Crystal, Symmetry, System, Theory, Cell volume per atom [A^3/atom], experimental value
trigonal Zn2SeO, "P3m1, No. 156", -, DFT (r2SCAN), 16.9, -
sinoite (Si2N2O), -, -1% uniaxial strain along [001], PET-OMat-S+D3(BJ) (machine-learned potential), 11.8, unstrained Si2N2O (Cmc21): volume = 11.82 Å³/atom (diffraction)
cubic WCO4, "F-43m, No. 216", at 1.5 GPa, DFT (PBE), 18.1, -
MnFeNi2, Pmmm, -, MACE-MPA-0 (machine-learned potential), 11.6, -